crystal, space group, case, theory, remark, result, experiment
tetragonal Zr4Hf4SiGe3, "I4mm, no. 107", on the lattice of Zr4Ti4SiGe3, r2SCAN, -, lowest q = 0 optical phonon frequency ν_opt (minus sign if imaginary) 67.58 cm^-1, -
tetragonal barium cadmium tungsten oxide (Ba2CdWO6), "I4/m, no. 87", -, PBEsol, -, B_0 132 GPa, -
cubic potassium lithium tantalum oxide (KLiTa2O6), "Fm-3m, no. 225", -, SevenNet-l3i5 (machine-learned potential), -, B_0 191 GPa, -
tetragonal intermetallic Rh5Zn, "P4/mmm, no. 123", +2.4% biaxial strain in the (001) plane, rVV10, -, DOS near E_F (about ±0.2 eV) 1.485 states/eV per atom; E(ε) − E(0) 13.15 meV/atom; direction-averaged in-plane stress σ_ip (positive for tension) 5.668 GPa, -
cubic intermetallic TaPtAl, "F-43m, no. 216", -3.6% uniaxial strain along [110], EAM (force field), -, E(ε) − E(0) -18.22 meV/atom; longitudinal stress in uniaxial tension (+) or compression (−) 4.865 GPa, -
Ti5Cu, Cmmm, -, r2SCAN, -, atomic volume 16.1 Å^3/atom, -
tetragonal yttrium lutetium copper oxide (YLuCuO2), "I4mm, no. 107", -, HSE06, -, calculated E_gap 0.00 eV, -
Cu2ZnSnS4, I-42m, -, PET-OMAD-S (machine-learned potential), -, atomic volume 19.4 Å^3/atom, "Cu2ZnSnS4 (I-4): volume 20.02 Å³/atom (293 K, diffraction)"
hexagonal potassium barium arsenide (KBaAs), "P63/mmc, no. 194", -, PET-OMat-S (machine-learned potential), -, E_f -0.76 eV/atom, -
BeHg3S2Se2, Fmm2, -1% biaxial strain in the (001) plane, PBEsol, -, E(ε) − E(0) 0.912 meV/atom; direction-averaged in-plane stress σ_ip (positive for tension) -0.629 GPa, -
orthorhombic tin oxide (SnO), "Pmn21, no. 31", +0.75% shear strain between [100] and [010], r2SCAN+rVV10, -, lowest q = 0 optical phonon frequency ν_opt (minus sign if imaginary) 103.1 cm^-1, -
monoclinic cadmium bismuth iodide (Cd3BiI3), "Pm, no. 6", -, HSE12s, -, calculated E_gap 0.77 eV, -
rhombohedral gallium zinc germanide (GaZn2Ge), "R3m, no. 160", -, r2SCAN, -, DOS near E_F (about ±0.2 eV) 0.358 states/eV per atom; average v_F 11.53 10⁵ m/s; directionally averaged bare plasma frequency 9.117 eV; in-plane Drude plasma frequency 8.017 eV; Drude ħω_p (c-axis component) 10.99 eV; orientationally averaged ρλ figure of merit 7.692 10⁻¹⁶ Ω m², -
orthorhombic NiCuC4N4, "Cmcm, no. 63", -, PBEsol+SOC, -, largest local spin magnetic moment μ_spin 0.609 μ_B; maximum absolute local orbital moment 0.026 μ_B, -
InGa4AlSb6, P3m1, "-4.5% uniaxial strain along [11-20], other dimensions held", MACE-MPA-0 (machine-learned potential), -, E(ε) − E(0) 17.65 meV/atom; longitudinal stress in uniaxial tension (+) or compression (−) -4.196 GPa, -
Au3Sn, Pmmn, -, PBEsol, without LO-TO splitting, highest Γ-point phonon frequency 136 cm^-1, -
tetragonal lithium mercury bromide (Li2HgBr4), "I-42m, no. 121", at 1 GPa, r2SCAN+D4, -, atomic volume 26.9 Å^3/atom, -
Zn4SeTe3, Pmm2, -, Stillinger-Weber (force field), -, lowest q = 0 optical phonon frequency ν_opt (minus sign if imaginary) 62.86 cm^-1, -
hexagonal BiSeCl, "P63mc, no. 186", on the lattice of BiSeBr, r2SCAN+D3(BJ), -, lowest q = 0 optical phonon frequency ν_opt (minus sign if imaginary) 13.19 cm^-1, -
monoclinic potassium mercury oxide (K6Hg3O), "C2/m, no. 12", at 1 GPa, HSE06, -, DOS near E_F (about ±0.2 eV) 0.440 states/eV per atom, -
Ge7C, Cm, -, SevenNet-0 (machine-learned potential), doubtful: it relaxed to a cell whose proportions differ from the given one's by over 8%, Debye temperature (elastic) 234.8 K, -
RbK2LaBr6, R3, +0.5% biaxial strain in the (0001) plane, HSE06, -, "calculated direct gap E_g,dir 5.775 eV", -
rhombohedral cadmium lead fluoride (CdPbF6), "R-3, no. 148", +3% biaxial strain in the (0001) plane, PET-MAD-S 1.6 (machine-learned potential), without LO-TO splitting, highest Γ-point phonon frequency 551 cm^-1, -
rhombohedral In2Ga3P3As2, "R3m, no. 160", +1% biaxial strain in the (11-20) plane, PBEsol, -, calculated E_gap 0.00 eV, -